Computed values

formula  space group  system  method  remark  calculated bandgap energy [eV]  lab value
Nb5Mo4Al  P4/mmm  (101) surface, 9.5 Å film  PBEsol  -  0.00  -
NiCu  C2/m  -  PBEsol  -  0.00  -
HfNbMnCo  F4̄3m  (110) slab, slab thickness = 6.5 Å  TASK  -  0.00  -
UBi₂ (uranium dibismuthide)  P4/nmm  -  r2SCAN  not the ground state  0.00  band gap = 0 eV (a metal, no gap)
Hf₂Ru  P4/mmm  (101) slab, slab thickness = 12.3 Å  HSEsol  -  0.00  -
TiMnPtAl  F4̄3m  (110) slab, slab thickness = 8.5 Å  HSE06  doubtful  0.65  -
LaCrAs2  -  (11-20) film, about 8 Å thick (on the ordered crystal's own axes), with Sm for the outermost La  PBEsol  -  0.00  -
OsAl₂  I4/mmm  -  sX-LDA  -  0.34  -
LaNiRuGe₂  I4̄m2  (100) slab, slab thickness = 12.2 Å  HISS  -  0.00  -
TaW₃N₄  P6̄m2  (112̄0) slab, slab thickness = 5.7 Å  r2SCAN+SOC  -  0.00  -
SnZrS3  Pnma  -  r2SCAN  -  1.25  band gap = 1.21 eV (powder, optical measurement)
Tl₂Pd₃Se₄  Fmmm  (001) slab, slab thickness = 12.0 Å  HSE06  -  1.25  -
dittmarite-type KH₂NiPO₅  -  (100) slab, slab thickness = 11.0 Å  r2SCAN  -  2.27  -
Sc3ZnAl3Si2  P-62m  (10-10) surface, 17.4 Å film  HISS  -  0.00  -
WPt8  I4/mmm  (001) surface, 5.8 Å film  HSE06  -  0.00  -
Ca₂MgO₃  Immm  -  r2SCAN  -  4.76  -